Simulation summary

Within MACE-MPA-0 (machine-learned potential), Ta2V3C2N3 [P-6m2] is found to have a bulk modulus of 269 GPa. In4Ga3AlSb8 [P-4m2] was studied in DFT (PBEsol), where its bulk modulus equals 46 GPa. MgHfF6 [Fm-3m] was studied in TM, where its electron effective mass equals 0.62 mₑ. Within mBEEF, Mg2BiAsO6 [Cmcm] is found to have a volume of 13.3 Å³ per atom. ordered PbZnSe1.5Te0.5 [R3m] was studied in M06-SX, where its calculated bandgap energy equals 1.10 eV. Within DFT (PBEsol), NiAs-type scandium monotelluride is found to have a volume of 24.6 Å³ per atom. Within DFT (PBEsol), Heusler MnNi2Sb [Fm-3m] is found to have a net spin moment of 0.97 μB/atom. Experiment gives MnNi2Sb (Fm-3m) a saturation moment per atom of 0.825 μB. Au2Cu3 [I4/mmm] (at 6 GPa) was studied in r2SCAN meta-GGA (remark: without LO-TO splitting), where its ω_max(Γ) equals 221 cm^-1. Within r²SCAN+D3(BJ), Se (selenium) [P3121] ([11-20]–[0001] shear strain: +0.75%) is found to have a lowest ω_opt(Γ) (< 0 if imaginary) of 107.1 cm^-1. Within DFT (PBEsol), ScZr3Sn2 [P-4m2] is found to have a ΔHf of -0.51 eV/atom. Sr2NI (strontium nitride iodide) [P63/mmc] (at 0.5 GPa) was studied in HSE06 hybrid DFT, where its calculated minimum direct energy gap equals 3.000 eV. Within r2SCAN meta-GGA, VFe2Ni9 [Immm] (remark: doubtful) is found to have a density of states N(E) averaged over approximately EF ± 0.4 eV of 0.826 states/eV per atom, a spin polarization near the Fermi level of -48.03 %, a maximum phonon frequency at Γ (simulation cell) of 281.8 cm^-1, a largest on-site spin moment of 3.179 Bohr magnetons and an excess enthalpy over a mechanical mixture of I4/mmm VNi3 and I4/mmm FeNi3 of 22.71 meV atom⁻¹. CsMg4Bi3 [P4/mmm] was studied in r2SCAN meta-GGA, where its volume equals 33.9 Å³ per atom. La4Au3Li [P4/mmm] was studied in DFT (PBEsol), where its density of states N(E) averaged over approximately EF ± 0.2 eV equals 0.973 states/eV per atom, its G_Hill equals 16.00 GPa, its polycrystalline Young's modulus (Hill) equals 43.23 GPa, its C11 equals 68.63 GPa, its C12 equals 44.45 GPa and its C13 equals 39.89 GPa. Within r2SCAN meta-GGA, ZnSnSSe [Cm] is found to have a volume of 29.6 Å³ per atom. Within MACE-MPA-0 (machine-learned potential), TiAu4 [I4/m] (+0.75% uniaxial deformation along [100]) is found to have a volume of 17.4 Å³ per atom. Within PET-OMat-S (machine-learned potential), WNbFe [Imma] is found to have a volume of 15.2 Å³ per atom. Co2RuAl3 [P4/mmm] was studied in mBEEF, where its volume equals 11.9 Å³ per atom. KTaO3 [Pm-3m] (+1.5% uniaxial strain along [110], other dimensions held) was studied in ωB97X, where its calculated bandgap energy equals 8.43 eV. Experiment gives unstrained KTaO3 (perovskite, Pm-3m) a band gap of 3.5 eV. AgVGe [P4/nmm] was studied in optPBE-vdW, where its volume equals 16.8 Å³ per atom. Within DFT (PBEsol), ordered Ga1.5Al0.5Se0.5TeS1.5 [Cm] is found to have a volume of 25.2 Å³ per atom. Within PET-OMat-S (machine-learned potential), La2PtAu [R-3m] is found to have a ΔHf of -0.99 eV/atom. CsKPtH2 [R3m] was studied in WC, where its volume equals 27.4 Å³ per atom. ZnSi [Pnma] (same cell size and shape as MgSi) was studied in r2SCAN meta-GGA, where its mean nearest-neighbor separation equals 2.463 Å and its average Zn-site bond length (6 nearest neighbors) equals 2.851 Å. CaLaRu2Sn2 [P4mm] (+1.5% biaxial strain in the (001) plane) was studied in r²SCAN+SOC, where its density of states N(E) averaged over approximately EF ± 0.2 eV equals 0.562 states/eV per atom, its strain energy Es equals 6.117 meV atom⁻¹ and its avg. in-plane stress (+ = tension) equals 2.647 GPa. Within DFT (PBEsol), Y2AgAl7 [P-4m2] is found to have a C33 of 141.2 GPa, a C44 of 21.56 GPa, a Poisson's ratio (Hill) of 0.340, a polycrystalline longitudinal sound velocity of 5.431 km/s, a transverse acoustic velocity vT in polycrystalline form of 2.674 km/s and a θD from the mean sound velocity of 333.1 K. Within PET-OMAD-S (machine-learned potential), Al2BiPTe4 [P2/m] is found to have a ΔHf of -0.01 eV/atom. CoB (cobalt monoboride) [Pnma] ([001]–[010] shear strain: +1.5%) was studied in r2SCAN meta-GGA, where its lowest ω_opt(Γ) (< 0 if imaginary) equals 199.3 cm^-1. A15 trivanadium silicide was studied in HSE06 hybrid DFT, where its calculated bandgap energy equals 0.00 eV. In the lab, V3Si (Pm-3n) shows a band gap of 0 eV (a metal, no gap). ordered Mg0.4Zn0.6O [I-4m2] (at 6 GPa) was studied in MVS, where its calculated minimum direct energy gap equals 2.214 eV. In experiments on Mg0.4Zn0.6O (alloy, wurtzite, P63mc), the optical gap is 4.35 eV (film, 298 K, approximate, excitonic absorption edge, barrier layers, optical transmittance). Within r2SCAN meta-GGA, PbHfO3 (lead hafnate) [Cm] is found to have a maximum phonon frequency at Γ (simulation cell) of 782.0 cm^-1. Ga2BiSbO8 [Cmmm] was studied in HSE06 hybrid DFT, where its calculated minimum direct energy gap equals 1.844 eV.